Computed values

Hg2SO4 (P2/c), uniaxial [010] strain of -2.4% | r²SCAN+D3(BJ) | unit-cell edge length a: 6.353 Å | length of lattice vector b: 4.289 Å | length of lattice vector c: 8.467 Å | crystal density: 7.165 g/cm^3 | average nearest-neighbour interatomic distance: 1.689 Å | d_min(S–first shell): 1.457 Å; vs experiment: Hg2SO4 (P2/c): a = 6.28, b = 4.427, c = 8.367 Å (X-ray diffraction, on the paper's own axes)
Ge6Se5Te (C2/m) | r2SCAN | unit-cell edge length a: 13.30 Å | length of lattice vector b: 4.036 Å | length of lattice vector c: 11.55 Å | crystal density: 5.652 g/cm^3 | average nearest-neighbour interatomic distance: 2.660 Å | ∠(a, c) of the conventional cell: 114.7 degrees
Rb2CuAgHfTe4 (C222), at 4 gigapascals | HSE06 | unit-cell edge length a: 6.237 Å | length of lattice vector b: 14.15 Å | length of lattice vector c: 6.070 Å | crystal density: 6.394 g/cm^3 | average nearest-neighbour interatomic distance: 2.849 Å | d_min(Te–first shell): 2.602 Å
MnFeRhGe (F-43m), -1.6% equibiaxial strain in (111) | PBEsol | unit-cell edge length a: 5.784 Å | crystal density: 9.832 g/cm^3 | average nearest-neighbour interatomic distance: 2.484 Å | d_min(Fe–first shell): 2.480 Å | longest Fe bond length in the first coordination shell: 2.577 Å | out-of-plane strain ε_⊥ for the (111) orientation: 1.357 %
Ti5Mo4Al (P4/mmm) | r2SCAN | unit-cell edge length a: 3.207 Å | length of lattice vector c: 15.47 Å | crystal density: 6.784 g/cm^3 | average nearest-neighbour interatomic distance: 2.718 Å
BaIn2Te4 (I422) | HSE06 | unit-cell edge length a: 8.663 Å | length of lattice vector c: 7.142 Å | crystal density: 5.436 g/cm^3 | average nearest-neighbour interatomic distance: 2.932 Å
ordered SnSe0.25S0.75 (Cm), Cm site ordering, fraction of unlike pairs = 50% | r²SCAN+rVV10 | unit-cell edge length a: 8.656 Å | length of lattice vector b: 8.096 Å | length of lattice vector c: 6.197 Å | crystal density: 5.399 g/cm^3 | average nearest-neighbour interatomic distance: 2.651 Å
MnV2S6 (C2/m) | rev-vdW-DF2 | unit-cell edge length a: 14.87 Å | length of lattice vector b: 3.148 Å | length of lattice vector c: 6.936 Å | crystal density: 3.832 g/cm^3 | average nearest-neighbour interatomic distance: 2.280 Å | ∠(a, c) of the conventional cell: 111.3 degrees
NiSe2 (C2/m), +3.6% equibiaxial strain in (001) | r2SCAN | unit-cell edge length a: 18.95 Å | length of lattice vector b: 3.710 Å | length of lattice vector c: 4.755 Å | crystal density: 6.456 g/cm^3 | average nearest-neighbour interatomic distance: 2.428 Å | d_min(Ni–first shell): 2.416 Å; vs experiment: unstrained NiSe2 (cubic, Pa-3): density = 6.795 g/cm³ (293 K, X-ray cell volume)
Cr3Ir (Pm-3n) | r2SCAN | unit-cell edge length a: 4.605 Å | crystal density: 11.84 g/cm^3 | average nearest-neighbour interatomic distance: 2.371 Å; vs experiment: a = 4.668 Å (A15)
Sr3RuFe2O9 (P-3m1) | PBEsol | unit-cell edge length a: 5.448 Å | length of lattice vector c: 6.680 Å | crystal density: 5.993 g/cm^3 | average nearest-neighbour interatomic distance: 2.083 Å
rock-salt TiC (Fm-3m) | r2SCAN | unit-cell edge length a: 4.333 Å | crystal density: 4.889 g/cm^3 | average nearest-neighbour interatomic distance: 2.166 Å; vs experiment: a = 4.319 Å (NaCl type), density = 4.91 g/cm³ (293 K)
MnFePtNi (P4mm), at 3 gigapascals | PBEsol (remark: not the ground state) | unit-cell edge length a: 3.029 Å | length of lattice vector c: 5.478 Å | crystal density: 12.05 g/cm^3 | average nearest-neighbour interatomic distance: 2.506 Å | d_min(Ni–first shell): 2.462 Å | longest Ni bond length in the first coordination shell: 3.029 Å
L12 Fe3Pt (Pm-3m), +1% equibiaxial strain in (111) | r2SCAN | unit-cell edge length a: 3.736 Å | crystal density: 11.56 g/cm^3 | average nearest-neighbour interatomic distance: 2.610 Å | d_min(Fe–first shell): 2.610 Å | longest Fe bond length in the first coordination shell: 2.673 Å | out-of-plane strain ε_⊥ for the (111) orientation: -2.608 %; vs experiment: unstrained Fe3Pt (L1_2, Pm-3m): a = 3.73 Å (ordered, below 850 C)
TaPt3Se8 (C2/m), uniaxial [001] strain of +0.8% | r²SCAN+D3(BJ) | unit-cell edge length a: 23.49 Å | length of lattice vector b: 3.667 Å | length of lattice vector c: 6.415 Å | crystal density: 8.719 g/cm^3 | average nearest-neighbour interatomic distance: 2.529 Å | d_min(Ta–first shell): 2.575 Å
Zr2Al3 (Fdd2) | r2SCAN | unit-cell edge length a: 9.586 Å | length of lattice vector b: 13.94 Å | length of lattice vector c: 5.565 Å | crystal density: 4.706 g/cm^3 | average nearest-neighbour interatomic distance: 2.732 Å | d_min(Al–first shell): 2.634 Å; vs experiment: a = 9.601, b = 13.91, c = 5.578 Å (on the paper's own axes), density = 4.7 g/cm³ (X-ray density)